Simulation summary

When FeCoPtNi in Pmmm is calculated with LDA, the near-Fermi-level density of states (DOS, window half-width ≈ 0.4 eV) is 0.961 states/eV per atom, the DOS spin polarization near E_F is -28.86 % and the largest atomic spin magnetic moment is 2.739 μB.
We ran r²SCAN on the neutral point defect Ga_Cu in CaCu2Ga3 in P6/mmm (36-site supercell) and found that its average nearest-neighbor outward relaxation at the defect site is 0.069 angstrom and its max. displacement of host atoms is 0.070 angstrom.
We ran MACE-MPA-0 (machine-learned potential) on the neutral point defect Fe_V (site 1 of 2) in V2FeGa in Ama2 (32-atom simulation cell, with respect to the elemental phases) and found that its formation energy E_f is 0.19 eV.
We ran vdW-DF-C09 on the neutral point defect V_Rb (17-fold site) in Rb5Hg19 in I4/m (24-atom host supercell, Rb-rich regime) (remark: doubtful: it includes the strain energy of another functional's geometry) and found that its formation energy E_f is 3.12 eV.
When a sheet of SnS2 in R-3m (1 layer) is calculated with HSE06+D3, the calculated bandgap is 2.54 eV. As measured, SnS2 (P-3m1) has a band gap of 2.27 eV (monolayer).
We ran TPSSh on the neutral point defect V_Te in RbSbTe2 in R-3m (28-site supercell) and found that its calculated largest energy gap near the Fermi level is 0.946 eV and its calculated energy separation between the highest filled and lowest empty states is 0.946 eV.
When the point defect Cu_In in Pd3In in Pm-3m (Cu doping level: 25%) is calculated with GGA-PBEsol, the near-Fermi-level density of states (DOS, window half-width ≈ 0.4 eV) is 0.869 states/eV per atom.
When the point defect Rb_Ba in cubic perovskite BaNbO3 in Pm-3m (1/8 substitution) is calculated with r²SCAN+D3(BJ)-ATM+SOC, the near-Fermi-level density of states (DOS, window half-width ≈ 0.4 eV) is 0.265 states/eV per atom.
We ran GGA-PBEsol on Zr2N2O in C2/m and found that its calculated bandgap is 1.52 eV.
When the point defect Co_Ni in Mg2NiO4 in Imma (1/8 substitution) is calculated with HSE (remark: doubtful: it includes the strain energy of another functional's geometry), the substitution energy is -0.52 eV.
We ran r²SCAN on a (100)-oriented slab of Mg6AuGa (~7 Å slab cut parallel to {110} of the tetragonal parent structure, with Al occupying the outermost Mg sites) and found that its WF is 4.35 eV.
When the ordered In0.8Ga0.2As0.2Sb0.8 (100) surface in I-4m2 (4.5 Å thick) is calculated with HSE, the CBM depth below vacuum is 3.73 eV.
When IrBiO4 in P-1 is calculated with optPBE-vdW, the near-Fermi-level density of states (DOS, window half-width ≈ 0.4 eV) is 0.565 states/eV per atom.
We ran HSE on the AuCrTe2 (11-20) surface in R-3m (7.9 Å thick) and found that its VBM depth below vacuum is 5.37 eV.
When Ir substituting for Mn in Heusler MnCo2Si in Fm-3m (1 in 8) is calculated with GGA-PBEsol (remark: doubtful: the average over energy may be far from the value at the Fermi level itself, and can even change the other way), the near-Fermi-level density of states (DOS, window half-width ≈ 0.4 eV) is 0.499 states/eV per atom and the DOS spin polarization near E_F is 23.36 %.
When YHg3 in P63/mmc is calculated with r²SCAN, the near-Fermi-level density of states (DOS, window half-width ≈ 0.4 eV) is 0.506 states/eV per atom.
We ran BEEF-vdW on a neutral Ta-on-Rh antisite in TaRu2Rh in P4/mmm (32-atom cell) and found that its near-Fermi-level density of states (DOS, window half-width ≈ 0.4 eV) is 0.934 states/eV per atom.
We ran r²SCAN on the neutral point defect V_Pt (site 3 of 5) in MoCrPt14 in P4/mmm (32-site supercell) (remark: doubtful) and found that its net magnetic moment of the simulation cell (spin only) is 4.937 μB.
We ran r²SCAN+D3(BJ) on HgBr2 in P-3m1 and found that its volume per atom is 29.7 Å³ per atom. In experiments on HgBr2 (Cmc21), the volume is 32.73 Å³/atom (diffraction).
We ran GGA-PBEsol on the point defect Li_Cr in TaCr2 in Fd-3m (1/16 substitution) and found that its near-Fermi-level density of states (DOS, window half-width ≈ 0.4 eV) is 0.839 states/eV per atom.
When a neutral S vacancy (site 2 of 4) in Rb2AgPS4 in P-1 (32-atom cell) is calculated with DD-r²SCANH, the calculated largest energy gap near the Fermi level is 4.257 eV and the calculated energy separation between the highest filled and lowest empty states is 4.257 eV. As measured, undoped Rb2AgPS4 (P-1) has a band gap of 2.6 eV (298 K, diffuse reflectance).
When a sheet of HfTaTi2Se8 in C2/m (1 layer) is calculated with HSE06+D3(BJ), the calculated bandgap is 0.00 eV.
We ran HSE on Hf3Mn2Pd in P4/mmm and found that its near-Fermi-level density of states (DOS, window half-width ≈ 0.2 eV) is 0.168 states/eV per atom.
When the MgNi2Al (110) surface in P4/mmm (6.1 Å thick) is calculated with mBEEF, the near-Fermi-level density of states (DOS, window half-width ≈ 0.2 eV) is 0.589 states/eV per atom.